At the isotropic Eliashberg theory in PBEsol level, SrBeSi (P-6m2) shows a superconducting temperature by isotropic Eliashberg theory of 0.2 K. At the isotropic Eliashberg theory in PBEsol level, InTe (Fm-3m) shows a superconducting temperature by isotropic Eliashberg theory of 1.7 K. In experiments on it, the superconducting temperature is 2.2 K (B1). At the isotropic Eliashberg theory in PBEsol level, Hg1 Sb2 (P-3m1, #164) shows a superconducting temperature by isotropic Eliashberg theory of 1.9 K. According to isotropic Eliashberg theory in PBEsol, P1 Pd1 Sr1 (P-6m2, #187) has a superconducting temperature by isotropic Eliashberg theory of 0.6 K. According to isotropic Eliashberg theory in PBEsol, Hf1 Mo1 Ta1 (I4mm, #107) has a superconducting temperature by isotropic Eliashberg theory of 6.8 K. According to isotropic Eliashberg theory in r²SCAN, Ge2 Os2 Th1 (I4/mmm, #139) has a superconducting temperature by isotropic Eliashberg theory of 0.2 K. At the isotropic Eliashberg theory in r²SCAN level, S2 Sc1 Y1 (P-6m2, #187) shows a superconducting temperature by isotropic Eliashberg theory of 0.0 K. According to isotropic Eliashberg theory in PBEsol, C3 O1 Th3 Y1 (Pm-3m, #221) has a superconducting temperature by isotropic Eliashberg theory of 7.3 K. At the isotropic Eliashberg theory in PBEsol level, C1 O1 Ti2 (R-3m, #166) shows a superconducting temperature by isotropic Eliashberg theory of 0.8 K. According to isotropic Eliashberg theory in PBEsol, Hf1 Zr3 (Pm-3m, #221) has a superconducting temperature by isotropic Eliashberg theory of 10.9 K. According to isotropic Eliashberg theory in PBEsol, H6 Mg1 Na1 Pd1 (F-43m, #216) has a superconducting temperature by isotropic Eliashberg theory of 82.2 K. At the isotropic Eliashberg theory in PBEsol level, cubic ReO3 (Pm-3m, #221) shows a superconducting temperature by isotropic Eliashberg theory of 0.0 K. According to isotropic Eliashberg theory in PBEsol, Ba2ZnAlGe2 (P3m1) has a superconducting temperature by isotropic Eliashberg theory of 4.5 K. At the isotropic Eliashberg theory in r²SCAN level, Li1 Se3 Sn2 (Cmcm, #63) shows a superconducting temperature by isotropic Eliashberg theory of 8.0 K. According to isotropic Eliashberg theory in PBEsol, Ti3Nb3HgIn (P4mm) has a superconducting temperature by isotropic Eliashberg theory of 0.5 K. At the isotropic Eliashberg theory in PBEsol level, Al1 Hg1 Li2 (F-43m, #216) shows a superconducting temperature by isotropic Eliashberg theory of 0.0 K. According to isotropic Eliashberg theory in PBEsol, rutile RuO2 has a superconducting temperature by isotropic Eliashberg theory of 21.8 K. According to isotropic Eliashberg theory in PBEsol, LiIr2Ga (Fm-3m) has a superconducting temperature by isotropic Eliashberg theory of 1.6 K. According to isotropic Eliashberg theory in PBEsol, Ac3Th (P4/mmm) has a superconducting temperature by isotropic Eliashberg theory of 6.8 K. According to isotropic Eliashberg theory in PBEsol, Cu1 Te2 (Pa-3, #205) has a superconducting temperature by isotropic Eliashberg theory of 1.0 K. In experiments on it, the superconducting temperature is 1.3 K (roughly, by transport and specific heat, on a single crystal). According to isotropic Eliashberg theory in PBEsol, Nb1 Pb1 Se2 (P-6m2, #187) has a superconducting temperature by isotropic Eliashberg theory of 1.7 K. According to isotropic Eliashberg theory in PBEsol, Nb5 W1 (P4/mmm, #123) has a superconducting temperature by isotropic Eliashberg theory of 8.1 K. At the isotropic Eliashberg theory in PBEsol level, Lu3 Pb2 Sc1 Te2 (R3m, #160) shows a superconducting temperature by isotropic Eliashberg theory of 0.0 K. At the isotropic Eliashberg theory in PBEsol level, H2 Mo1 Ti2 (I4/mmm, #139) shows a superconducting temperature by isotropic Eliashberg theory of 4.3 K.